DFT results

With PET-MAD-S 1.6 (machine-learned potential), we obtain for SrGa₂Bi (P4/mmm, tetragonal) (in the unit cell of SrSn₂Bi) a softest optical mode frequency at q = 0 (negative if unstable) of -63.34 cm-1.
With mBJ, we obtain for Au₃TaTe₄ (P4̄3m, cubic) (remark: doubtful) an electron effective mass of 1.26 m_e.
Calculations on LuCuCd (P6₃/mmc, hexagonal) with r2SCAN+SOC yield a mean atomic volume of 19.8 A^3/atom.
Calculations on ScNi2In (Fm-3m) with WC+SOC yield an electronic DOS in a window of about ±0.2 eV centered on the Fermi energy of 0.617 states/eV per atom and a Fermi-surface average of v_F of 4.861 10⁵ m/s.
Experiment gives unstrained Ga2Se3 (Cc) a volume of 24.56 Å³/atom (diffraction). Calculations on β-Ga2Se3 (Cc) (+0.8% biaxial strain in the (001) plane) with r2SCAN+rVV10 yield a mean atomic volume of 24.9 A^3/atom.
Calculations on Cr2IrAu5 (I4/mmm) with DFT-LDA (remark: doubtful: it includes the strain energy of another functional's geometry) yield an E_f of 0.27 eV per atom.
Calculations on InAl₃N₄ (Pm, monoclinic) (under biaxial strain of +2% in the (010) plane) with r2SCAN meta-GGA yield a maximum first-shell N–neighbour separation r_max of 2.185 Å and an ε_⊥ (normal to the (010) plane) of -1.153 %.
With GGA-PBEsol, we obtain for Cd₂Hg₂ZnSe₅ (Cm, monoclinic) (under biaxial strain of -0.75% in the (001) plane) an E_strain of 0.583 meV atom⁻¹ and an avg. in-plane stress (+ = tension) of -0.460 GPa.
With TM, we obtain for ZnB₂GeO₆ (R3̄, rhombohedral) an electron effective mass of 0.56 m_e.
With MACE-MPA-0 (machine-learned potential), we obtain for GaAl₄PSb₄ (R3m, rhombohedral) a modulus of rigidity (Hill average) of 26.35 GPa, an E_Hill of 68.49 GPa, a C11 of 96.14 GPa, a C12 of 39.18 GPa, a C13 of 33.58 GPa and a C33 of 108.4 GPa.
Calculations on MgNiO₂ (I4₁/amd, tetragonal) with HSE06 hybrid DFT (remark: not the ground state) yield a total magnetic moment per atom of 0.50 Bohr magnetons per atom.
With HSE06 hybrid DFT, we obtain for CaHfO₃ (Cmcm, orthorhombic) a mean atomic volume of 12.5 A^3/atom.